Simulation summary

| formula | space group | system | method | remark | result | measured |
|---|---|---|---|---|---|---|
| ZrPtSi | F-43m | - | PET-OMat-S+D3(BJ) (machine-learned potential) | - | mean atomic volume 18.6 Å³/atom | ZrPtSi (Pnma): volume = 16.17 Å³/atom (295 K, diffraction) |
| In2CO | P3m1 | (11-20) surface, 7.4 Å film | revPBE+D3(BJ) | doubtful: it includes the strain energy of another functional's geometry | γ_surf 1.15 J m-2 | - |
| Y2Sc6AlInN10 | P1, triclinic | - | PET-OMAD-S (machine-learned potential) | - | K0 182 GPa | - |
| Be3CdS3Se | R3m, rhombohedral | (11-20)-oriented surface, film thickness 9.0 Å | PBE | - | ionization energy 5.36 eV | - |
| NbWSe4 | Pmmn | neutral Nb vacancy, 24-atom cell | PBE+D3(BJ) | - | mean outward relaxation of the nearest neighbours around the defect -0.003 Å; maximum atomic displacement in the host lattice 0.064 Å | - |
| AlGa3Sb4 | P-43m | - | SevenNet-l3i5 (machine-learned potential) | - | mean atomic volume 29.7 Å³/atom | - |
| SnSiGe2O8 | P2, monoclinic | - | MS2 | doubtful: it includes the strain energy of another functional's geometry | mixing enthalpy with respect to P2 SnGe3O8 and P2 SnSi3O8 -8.825 meV atom⁻¹ | - |
| Ru2B3 | P63/mmc | neutral Ru-on-B antisite (6-fold site), 40-atom cell, B-rich | PET-OMAD-S (machine-learned potential) | - | defect formation energy 7.27 eV | - |
| ε-GaTe | P-6m2, hexagonal | - | PET-OMat-S+D3(BJ) (machine-learned potential) | - | mean atomic volume 29.8 Å³/atom | GaTe (C2/m): volume = 29.94 Å³/atom (diffraction) |
| marcasite LiO2 | Pnnm | (001) surface, 5.3 Å film | PBE | - | CBM depth below vacuum 4.26 eV | - |
| Sn5Si3 | P-43m | - | PBE | - | maximum phonon frequency at Γ (simulation cell) 317.8 1/cm; alloy formation energy referenced to the Fd-3m phases of silicon and tin 137.8 meV atom⁻¹ | - |
| PdCoIr2Si8 | Cmmm, orthorhombic | point defect Pt_Ir, 1 out of 4 | LDA | - | energy of substitution 0.01 eV | - |
| SiO2 | Pna21 | (010) surface, 14.1 Å film | PBE | - | ionization energy 8.10 eV | SiO2 (amorphous): ionisation energy = 9.4 eV |
| CsSb2S4 | P-1, triclinic | point defect V_Sb⁰ (site 2 of 2), calculated in a cell of 28 atoms | PBE | - | calculated largest spacing between adjacent energy levels near the Fermi level 0.795 eV; calculated highest occupied to lowest unoccupied eigenvalue gap 0.124 eV | undoped CsSb2S4 (P-1): band gap = 2.05 eV (experimental gap quoted from McCarthy and Kanatzidis) |
| ordered InSe0.5S0.5 | - | point defect S_Se⁰ in a sheet, calculated in a cell of 36 atoms | PBE+D3 | doubtful | ionization energy 6.27 eV | - |
| Cd4STeSe2 | Pm, monoclinic | - | PBEsol | doubtful: it includes the strain energy of another functional's geometry | mixing enthalpy with respect to Pmm2 Cd4SSe3 and Pmm2 Cd4STe3 7.099 meV atom⁻¹ | - |